- Re2B (I4/mcm), Cr substituting for Re, 1 in 16: DFT-LDA unit cell dimension a 5.453 angstrom, length of lattice vector c 4.524 angstrom, average distance from the dopant site to its 15 nearest neighbors 2.642 angstrom, relative change in volume per atom -1.207 %
- Al₁₀TiNb (P312): GGA-PBEsol unit cell dimension a 4.968 angstrom, length of lattice vector c 9.003 angstrom
- silicon diphosphide (Pbam): PBE+D3(BJ) unit cell dimension a 9.452 angstrom, unit cell dimension b 13.87 angstrom, length of lattice vector c 3.446 angstrom [measured: a = 10.08, b = 13.98, c = 3.436 Å (on the paper's own axes)]
- HgCaGeSb₂ (P6̄m2): r²SCAN unit cell dimension a 4.547 angstrom, length of lattice vector c 17.18 angstrom
- barium aluminum tantalate (Fm3̄m), Zn substituting for Al, 1 in 4: GGA-PBEsol unit cell dimension a 7.978 angstrom, average distance from the dopant site to its 6 nearest neighbors 2.040 angstrom, relative change in volume per atom 1.524 %
- ordered Cd₀.₅Zn₀.₅Te (P3m1): GGA-PBEsol unit cell dimension a 4.419 angstrom, length of lattice vector c 21.98 angstrom
- tantalum arsenide (I4₁md): GGA-PBE unit cell dimension a 3.460 angstrom, length of lattice vector c 11.80 angstrom [measured: a = 3.433, c = 11.633 Å (tetragonal I4_1md, 80 K, synchrotron powder XRD)]
- L10 PtNi (P4/mmm): GGA-PBE unit cell dimension a 2.715 angstrom, length of lattice vector c 3.633 angstrom, D_calc 15.74 g/cm3, average nearest-neighbour interatomic distance 2.643 angstrom, shortest nearest-neighbor distance 2.643 angstrom
- alpha-Sr₃P₂O₈ (R3̄m): r²SCAN unit cell dimension a 5.393 angstrom, length of lattice vector c 19.82 angstrom [measured: a = 5.39 Å (single crystal, single-crystal diffraction)]
- ordered Ga₀.₇₅Al₀.₂₅As (Amm2): GGA-PBE unit cell dimension a 4.077 angstrom, unit cell dimension b 8.147 angstrom, length of lattice vector c 11.50 angstrom
- Heusler SnFe₂Ti (Fm3̄m), In substituting for Sn, 1 in 8: GGA-PBEsol unit cell dimension a 5.960 angstrom, average distance from the dopant site to its 8 nearest neighbors 2.596 angstrom, relative change in volume per atom 0.088 %
- InScN2 (Pna21): GGA-PBEsol unit cell dimension a 6.107 angstrom, unit cell dimension b 7.039 angstrom, length of lattice vector c 5.472 angstrom, D_calc 5.302 g/cm3, average nearest-neighbour interatomic distance 2.104 angstrom, shortest nearest-neighbor distance 2.088 angstrom
- Co2PtPdSi4 (Pm), Zn substituting for Co (next to 2 Co, 2 Pt and 6 Si), 1 in 8: GGA-PBEsol unit cell dimension a 5.305 angstrom, unit cell dimension b 3.399 angstrom, length of lattice vector c 5.859 angstrom, average distance from the dopant site to its 10 nearest neighbors 2.572 angstrom, relative change in volume per atom 1.378 %
- BiNb₂TaO₁₀ (Amm2), Sn substituting for Nb (site 1 of 2), 1 in 4: GGA-PBE unit cell dimension a 7.314 angstrom, unit cell dimension b 7.334 angstrom, length of lattice vector c 9.704 angstrom, average distance from the dopant site to its 5 nearest neighbors 2.015 angstrom, relative change in volume per atom 2.722 %
- NbSeTe (Cm): PBE+D3(BJ) unit cell dimension a 14.29 angstrom, unit cell dimension b 3.497 angstrom, length of lattice vector c 8.859 angstrom
- chalcopyrite silver aluminum disulfide, As substituting for S, 1 in 16: GGA-PBEsol unit cell dimension a 5.639 angstrom, length of lattice vector c 10.51 angstrom, average distance from the dopant site to its 4 nearest neighbors 2.466 angstrom, relative change in volume per atom 0.981 %
- Ga₃InTeSe₃ (P3m1), Al substituting for Ga (next to 1 Ga and 3 Se), 1 in 12: PBE+D3(BJ) unit cell dimension a 3.917 angstrom, length of lattice vector c 16.23 angstrom, average distance from the dopant site to its 4 nearest neighbors 2.474 angstrom, relative change in volume per atom -0.050 %
- wurtzite InP (P63mc), Si substituting for In, 1 in 18: DFT-LDA unit cell dimension a 4.113 angstrom, length of lattice vector c 6.702 angstrom, average distance from the dopant site to its 4 nearest neighbors 2.294 angstrom, relative change in volume per atom -0.996 %
- sodium niobium oxide (R3c): GGA-PBE unit cell dimension a 5.547 angstrom, length of lattice vector c 13.92 angstrom, D_calc 4.404 g/cm3, average nearest-neighbour interatomic distance 2.002 angstrom, average distance from Na to its 6 nearest neighbors 2.497 angstrom [measured: a = 5.486, c = 13.73 Å (84 K, diffraction); NaNbO3 (orthorhombic, Pbcm): density 4.55 g/cm³]
- ordered HfS₁.₅Se₀.₅ (P3m1), In substituting for Hf (next to 6 S), 1 in 8: r²SCAN+D3(BJ) unit cell dimension a 3.672 angstrom, length of lattice vector c 11.75 angstrom, average distance from the dopant site to its 6 nearest neighbors 2.615 angstrom, relative change in volume per atom -0.777 %
- ordered Sn₀.₇₅Ge₀.₂₅O₂ (Pmmm), Bi substituting for Sn (site 1 of 3), 1 in 6: GGA-PBEsol unit cell dimension a 3.181 angstrom, unit cell dimension b 6.672 angstrom, length of lattice vector c 6.756 angstrom, average distance from the dopant site to its 6 nearest neighbors 2.166 angstrom, relative change in volume per atom 3.467 %
- Re₂TaTi (Fm3̄m): GGA-PBE unit cell dimension a 6.325 angstrom
- PaSO (F4̄3m): r²SCAN unit cell dimension a 6.028 angstrom
- InGa3Sb3As (Amm2): r²SCAN unit cell dimension a 4.333 angstrom, unit cell dimension b 8.683 angstrom, length of lattice vector c 12.30 angstrom, D_calc 5.483 g/cm3, average nearest-neighbour interatomic distance 2.620 angstrom, average distance from In to its 4 nearest neighbors 2.741 angstrom
- ordered ZnSe₀.₂₅S₀.₇₅ (P4̄3m): GGA-PBEsol unit cell dimension a 5.428 angstrom, D_calc 4.535 g/cm3, average nearest-neighbour interatomic distance 2.341 angstrom, average distance from Se to its 4 nearest neighbors 2.412 angstrom
- PbGeSTe (R3m), As substituting for Te, 25% As: r²SCAN unit cell dimension a 4.093 angstrom, length of lattice vector c 22.47 angstrom, average distance from the dopant site to its 3 nearest neighbors 2.559 angstrom, relative change in volume per atom -2.400 %
- clinoenstatite-type magnesium metagermanate: GGA-PBEsol unit cell dimension a 9.615 angstrom, unit cell dimension b 8.944 angstrom, length of lattice vector c 5.177 angstrom, D_calc 4.402 g/cm3, average nearest-neighbour interatomic distance 1.806 angstrom, β angle of the conventional unit cell 100.8 ° [measured: a = 9.59, b = 8.923, c = 5.155 Å (high clinopyroxene, 40 K, X-ray powder diffraction, on the paper's own axes); MgGeO3 (ilmenite, R-3): density 4.97 g/cm³]
- AlCuSSe (Cm), Cl substituting for S, under -2.25% of biaxial strain in the (11-20) plane (on the ordered crystal's own axes), 11.1% Cl: GGA-PBE unit cell dimension a 6.573 angstrom, unit cell dimension b 4.031 angstrom, length of lattice vector c 6.650 angstrom, average distance from the dopant site to its 4 nearest neighbors 2.692 angstrom, relative change in volume per atom 2.421 %
- Fe₃Mn (Cmmm), Co substituting for Mn, 11.1% Co: GGA-PBE (remark: doubtful) unit cell dimension a 2.823 angstrom, unit cell dimension b 3.999 angstrom, length of lattice vector c 8.044 angstrom, average distance from the dopant site to its 8 nearest neighbors 2.451 angstrom, relative change in volume per atom 0.820 %
- Ga₂In₂S₃Te (Cm): PBE+D3(BJ) unit cell dimension a 16.74 angstrom, unit cell dimension b 3.851 angstrom, length of lattice vector c 13.31 angstrom, D_calc 4.603 g/cm3, average nearest-neighbour interatomic distance 2.460 angstrom, β angle of the conventional unit cell 94.58 °
- Zn₅MnSe₆ (Pmm2), Te substituting for Se (site 4 of 4), 1 in 12: GGA-PBE unit cell dimension a 4.083 angstrom, unit cell dimension b 12.32 angstrom, length of lattice vector c 5.781 angstrom, average distance from the dopant site to its 4 nearest neighbors 2.661 angstrom, relative change in volume per atom 1.809 %
- Al2TaNbO8 (Pnc2): r²SCAN unit cell dimension a 4.759 angstrom, unit cell dimension b 4.476 angstrom, length of lattice vector c 11.29 angstrom